Within r2SCAN, BePb3S4 (I-42m) is found to have a cell volume per atom of 28.8 A^3/atom.
Within rVV10, WAg2Se4 (No. 121) is found to have a cell volume per atom of 27.4 A^3/atom.
HgRhF6 (R-3) was studied in HISS, where its cell volume per atom equals 15.2 A^3/atom.
Within PBEsol, CuRh2V (No. 40) is found to have a cell volume per atom of 12.8 A^3/atom.
Within rigid-ion Morse (force field), Ruddlesden-Popper Ba2SnO4 (I4/mmm) is found to have a cell volume per atom of 16.4 A^3/atom. In the lab, it shows a volume of 16.17 Å³/atom (diffraction).
Within HSE06, AgCuLiCsBr4 (No. 5) is found to have a cell volume per atom of 34.4 A^3/atom.
Within r2SCAN+D3(BJ)-ATM, ZrHfGe (No. 129) is found to have a cell volume per atom of 19.5 A^3/atom.
Within rigid-ion Morse (force field), anatase-type ZrO2 (I41/amd) (+1.2% biaxial strain in the (110) plane) is found to have a cell volume per atom of 14.4 A^3/atom. When unstrained ZrO2 (P21/c) is measured, the volume is 11.70 Å³/atom (diffraction).
MgCdPd3Si (R3m) (+0.8% uniaxial strain along [1-100]) was studied in HSE06, where its cell volume per atom equals 16.3 A^3/atom.
AlGaCdZnCa (No. 5) was studied in PBEsol, where its cell volume per atom equals 20.1 A^3/atom.
Cu2SbTe (No. 187) was studied in r2SCAN, where its cell volume per atom equals 19.9 A^3/atom.
Al4N3P (No. 8) was studied in PBEsol, where its cell volume per atom equals 12.5 A^3/atom.
Zn4BeTe5 (No. 119) was studied in r2SCAN, where its cell volume per atom equals 27.3 A^3/atom.
Within r2SCAN, GaAlNi4Zr4Sb2 (No. 82) is found to have a cell volume per atom of 18.1 A^3/atom.
Within HSE06, Nb6TiZr2 (No. 69) is found to have a cell volume per atom of 19.0 A^3/atom.
Within PBEsol, Nb2MoN3 (No. 8) is found to have a cell volume per atom of 10.4 A^3/atom.
Within HISS, AlGaMg (No. 74) is found to have a cell volume per atom of 18.4 A^3/atom.
anatase (TiO2) (-0.8% uniaxial strain along [001]) was studied in PET-OMAD-S (machine-learned potential), where its cell volume per atom equals 11.3 A^3/atom. When unstrained TiO2 (I41/amd) is measured, the volume is 11.36 Å³/atom (diffraction).
Within r2SCAN+rVV10, fluorite-type CoSi2 (No. 225) (+2% biaxial strain in the (110) plane) is found to have a cell volume per atom of 12.7 A^3/atom. Experiment gives unstrained CoSi2 (Fm-3m) a volume of 12.87 Å³/atom (diffraction).
Rb2CdF4 (I4/mmm) (+0.8% biaxial strain in the (001) plane) was studied in SevenNet-0 (machine-learned potential), where its cell volume per atom equals 20.7 A^3/atom.
PdBa (No. 166) was studied in PBEsol, where its cell volume per atom equals 36.5 A^3/atom.
Ru4ZrMg (No. 216) was studied in AM05, where its cell volume per atom equals 15.6 A^3/atom.
ZnCd2MgSe4 (No. 8) was studied in HSE06, where its cell volume per atom equals 26.9 A^3/atom.
NbTiHfGe (No. 99) was studied in r2SCAN, where its cell volume per atom equals 17.7 A^3/atom.